{"formula": "monoclinic ordered AgBS0.5Se1.5", "sg": "C2, No. 5", "xc": "DFT-r2SCAN", "static εr": 10.3}
{"formula": "hexagonal ordered K0.5Li0.5O", "sg": "P63/mmc, No. 194", "xc": "DFT-r2SCAN", "static εr": 7.1}
{"formula": "cubic LiRhSiTi", "sg": "F-43m, No. 216", "xc": "DFT-PBEsol", "static εr": 30.5}
{"formula": "tetragonal ordered Sn0.5Ge0.5S2", "sg": "P-42c, No. 112", "xc": "DFT-PBEsol", "remark": "doubtful", "static εr": 10.4}
{"formula": "monoclinic CaCd2Cs2S4", "sg": "C2/m, No. 12", "case": "uniaxially strained by +2.4% along [100]", "xc": "DFT-PBEsol", "static εr": 13.3}
{"formula": "trigonal ordered Mg0.5Zn0.5S0.75Se0.25", "sg": "P3m1, No. 156", "xc": "DFT-r2SCAN", "static εr": 7.7}
{"formula": "triclinic Br2I4InRb2Sc", "sg": "P-1, No. 2", "xc": "DFT-r2SCAN", "static εr": 13.3}
{"formula": "monoclinic ordered Cs0.25Rb0.75Te", "sg": "Pm, No. 6", "xc": "DFT-r2SCAN", "static εr": 8.7}
{"formula": "hexagonal BaHIO", "sg": "P63mc, No. 186", "xc": "SG4", "static εr": 7.8}
{"formula": "triclinic Cd2Mg2S5SeZn2", "sg": "P1, No. 1", "xc": "DFT-r2SCAN", "static εr": 8.1}
{"formula": "tetragonal CN2Zn", "sg": "I-42d, No. 122", "xc": "DFT-PBEsol", "static εr": 6.9}
{"formula": "tetragonal Ga2Te5", "sg": "I4/m, No. 87", "case": "+2.4% axial strain along [001] at fixed cross-section", "xc": "DFT-r2SCAN", "static εr": 21.8}
{"formula": "tetragonal BInN2", "sg": "P-4m2, No. 115", "case": "at 1.5 GPa", "xc": "DFT-PBEsol", "remark": "doubtful", "static εr": 17.6}
{"formula": "tetragonal ordered Ga0.8Al0.2As", "sg": "I-4, No. 82", "xc": "DFT-PBEsol", "remark": "doubtful", "static εr": 14.8}
{"formula": "tetragonal ordered Mg0.2Zn0.8Se", "sg": "I-4m2, No. 119", "case": "constrained to the MgZn4S5 lattice", "xc": "DFT-r2SCAN", "static εr": 7.6}
{"formula": "tetragonal AlAuSe2", "sg": "P42/m, No. 84", "xc": "DFT-PBEsol", "static εr": 7.4}
{"formula": "GaN", "sg": "R3m", "case": "at 2.5 GPa", "xc": "DFT-PBEsol", "static εr": 10.3, "lab value": "GaN (wurtzite, P63mc) at ambient pressure: static permittivity = 10"}
{"formula": "cubic Be3Se4Zn", "sg": "P-43m, No. 215", "case": "at 4 GPa", "xc": "DFT-PBEsol", "static εr": 8.2}
{"formula": "tetragonal BaBrI", "sg": "P4/nmm, No. 129", "xc": "DFT-PBEsol", "static εr": 10.7, "lab value": "BaBrI (orthorhombic, Pnma): static permittivity = 9.93 (capacitance measurement)"}
{"formula": "LiAgSc2Te4", "sg": "I-4", "xc": "DFT-r2SCAN", "static εr": 8.9}
{"formula": "monoclinic AlCa3Ga2NbO14Si2", "sg": "C2, No. 5", "case": "uniaxially strained by -0.5% along [100]", "xc": "DFT-PBEsol", "static εr": 27.2}
{"formula": "triclinic BLiMgO3", "sg": "P-1, No. 2", "xc": "DFT-PBEsol", "static εr": 6.4}
{"formula": "rhombohedral Cl6HgK2Pb", "sg": "R3, No. 146", "xc": "DFT-r2SCAN", "static εr": 12.8}
{"formula": "monoclinic AuBaNaSeTe", "sg": "P2, No. 3", "xc": "DFT-PBEsol", "static εr": 12.3}